Crystal & Space group & System & Functional & Remark & Result & lab value \\
\hline
AgCo & P4/mmm & - & GGA-PBEsol & - & density of electronic states g(E) within roughly 0.2 eV on either side of the Fermi level 1.224 states/eV per atom; mean magnitude of the group velocity on the Fermi surface 2.793 10⁵ m/s; electron spin polarization in an energy window around E$_F$ -76.86 %; maximum site-projected spin moment 1.749 Bohr magnetons & - \\
antiperovskite InNTi$_3$ & - & - & PBEsol+DMFT & - & largest long-lived d-shell local moment in the paramagnetic state 0.264 Bohr magnetons; largest instantaneous d-shell magnetic moment 1.623 Bohr magnetons; mass enhancement factor 1.342 & - \\
PtCo2 & Fd-3m & - & BEEF-vdW & - & stiffness matrix element C44 83.27 GPa; maximum site-projected spin moment 1.837 Bohr magnetons; Voigt-Reuss-Hill Poisson ratio ν$_{VRH}$ 0.342; longitudinal sound speed in the polycrystalline material 4.638 km/s; polycrystalline transverse sound velocity 2.276 km/s; elastic-constant Debye temperature T$_D$ 325.5 K & - \\
C$_6$H$_4$ClNO & P2$_1$ & - & r2SCAN+D4 & - & average volume per atom 11.6 Å³ per atom & - \\
CdCl$_6$Si & R-3 & - & optB86b-vdW & - & directionally averaged hole effective mass (harmonic mean) 1.929 m_0 & - \\
Cl$_6$CrCu$_2$ & R3 & - & r2SCAN+rVV10 & - & net spin moment 0.44 μ_B/atom & - \\
Cd$_3$SeTe$_2$ & I-4m2 & in the Hg$_3$SeTe$_2$ lattice & PET-MAD-S 1.6 (machine-learned potential) & - & lowest ω$_{opt}$(Γ) (< 0 if imaginary) 27.83 1/cm & - \\
Ta$_5$W$_3$ & R32 & uniaxial strain ε = +2% along [0001] & CHGNet 0.3.0 (machine-learned potential) & - & average volume per atom 17.7 Å³ per atom & - \\
CO$_2$ phase III & - & at p = 1 GPa & r2SCAN+D3(BJ) & - & average volume per atom 12.9 Å³ per atom & CO2 (Pa-3) at ambient pressure: volume = 14.82 Å³/atom (150 K, diffraction) \\
CoCu7 & P-6m2 & - & GGA-PBEsol & - & average volume per atom 11.2 Å³ per atom & - \\
Ag$_8$HfZr & C2/m & uniaxial strain ε = +1.2% along [100] & EV93 & - & density of electronic states g(E) within roughly 0.2 eV on either side of the Fermi level 0.448 states/eV per atom & - \\
NbRu5Al4 & P4/mmm & at 6 GPa & WC+SOC & - & density of electronic states g(E) within roughly 0.2 eV on either side of the Fermi level 0.611 states/eV per atom & - \\
AgTi$_2$ & I4/mmm & uniaxial strain ε = +1.5% along [100] & HSE & - & density of electronic states g(E) within roughly 0.2 eV on either side of the Fermi level 0.350 states/eV per atom; mean magnitude of the group velocity on the Fermi surface 5.434 10⁵ m/s & - \\
Ge$_6$PbSe$_3$Te$_4$ & R3m & - & rev-vdW-DF2 & - & directionally averaged hole effective mass (harmonic mean) 0.723 m_0 & - \\
Sm2ZnSi & P4/mmm, #123 & - & rVV10+U & - & net spin moment 3.07 μ_B/atom & - \\
TiPd6Bi & P4/mmm & - & r²SCAN & - & E$_{form}$ -0.44 eV per atom & - \\
Pb4CdS3Se2 & I4/mmm & -2.4% uniaxial strain along [001] & r²SCAN & - & elastic strain energy 5.823 meV atom⁻¹; σ (uniaxial, tension positive) -3.010 GPa & - \\
wurtzite CdO & P63mc & -1% uniaxial strain along [11-20] & PET-OMat-S (machine-learned potential) & - & average volume per atom 17.0 Å³ per atom & unstrained CdO (Fm-3m): volume = 12.94 Å³/atom (diffraction) \\
Nb3P4 & Immm & - & PET-MAD-S 1.6 (machine-learned potential) & doubtful: it relaxed to a cell whose proportions differ from the given one's by over 8% & lowest ω$_{opt}$(Γ) (< 0 if imaginary) -168.1 1/cm & - \\
Al$_3$Ga$_3$Mn$_2$ & Cmm2 & - & PET-OMat-S (machine-learned potential) & without LO-TO splitting & ω$_{max}$(Γ) 394 1/cm & - \\
AgAu5Sn4Sb4 & P-1 & - & r²SCAN & - & density of electronic states g(E) within roughly 0.4 eV on either side of the Fermi level 0.391 states/eV per atom & - \\
Ni$_3$Se$_4$ & R-3m & - & r2SCAN+rVV10 & - & density of electronic states g(E) within roughly 0.2 eV on either side of the Fermi level 0.400 states/eV per atom & - \\
Sr2MgTe3 & P-3m1 & P-3m1 order with 17% unlike pairs & AM05 & doubtful: it includes the strain energy of another functional's geometry & E$_{form}$ -1.46 eV per atom & - \\
Cs2KTiF6 & Fm-3m, #225 & - & SCAN & - & density of electronic states g(E) within roughly 0.2 eV on either side of the Fermi level 0.826 states/eV per atom; electron spin polarization in an energy window around E$_F$ 100 %; maximum site-projected spin moment 0.914 Bohr magnetons & - \\